First-principles data

In the lab, AlN (P63mc) shows a volume of 10.43 Å³/atom (diffraction).
Q: What does LDA give for AlN (P-6m2) (remark: doubtful: it relaxed to a cell whose proportions differ from the given one's by over 8%)?
A: The atomic volume is 11.2 Å^3/atom.

Q: What does PW91 give for the B2 HfCo(110) surface (#221) (6.7 Å thick layer)?
A: The work function Φ is 3.73 eV.